Computed values

La$_{2}$NiIn$_{5}$Ga$_{5}$ (I$\bar{4}$m2)
functional: WC
remark: doubtful: it includes the strain energy of another functional's geometry
formation energy per atom: -0.29 eV atom⁻¹

GaS (gallium monosulfide) (P$\bar{6}$m2)
functional: HSE06@PBE
theoretical lowest direct bandgap: 2.398 eV
experiment: GaS (P63/mmc): smallest direct gap = 2.92 eV (modulated reflectance at room temperature)

InBNAs (P$\bar{6}$m2)
functional: PBE+D3(BJ)
formation energy per atom: 0.50 eV atom⁻¹

WMoS$_{3}$Se (P3m1), -1% equibiaxial strain in (0001)
functional: GFN1-xTB (tight binding)
volume: 17.4 Å^3/atom